{"compound": "tetragonal rubidium tetrachlorozincate", "space_group": "I4/mmm, No. 139", "method": "LDA+U", "calculated Eg [eV]": 3.2}
{"compound": "KScTe2", "space_group": "R-3m", "method": "TM", "calculated Eg [eV]": 0.8}
{"compound": "orthorhombic InMgZr₂", "space_group": "Cmmm, No. 65", "method": "HSEsol+SOC", "calculated Eg [eV]": 0.0}
{"compound": "monoclinic zinc silicon phosphide", "space_group": "Cm, No. 8", "method": "DD-r2SCANH", "calculated Eg [eV]": 1.1, "expt.": "ZnSiP2 (chalcopyrite, I-42d): band gap = 2.1 eV (earlier experiments on single crystals)"}
{"compound": "monoclinic AlGa₂InN₂As₂", "space_group": "Pm, No. 6", "method": "HISS", "calculated Eg [eV]": 0.0}
{"compound": "La3In2", "space_group": "I4/mmm", "method": "AM05", "calculated Eg [eV]": 0.0}
{"compound": "hexagonal AlCsSi", "space_group": "P6₃/mmc, No. 194", "method": "DFT (LDA)", "calculated Eg [eV]": 0.0}
{"compound": "MgSe", "space_group": "F-43m", "system": "on the lattice of MgPo", "method": "DFT-HSE06", "calculated Eg [eV]": 2.2, "expt.": "unstrained MgSe (zinc blende, F-43m): band gap = 4.05 eV (300 K)"}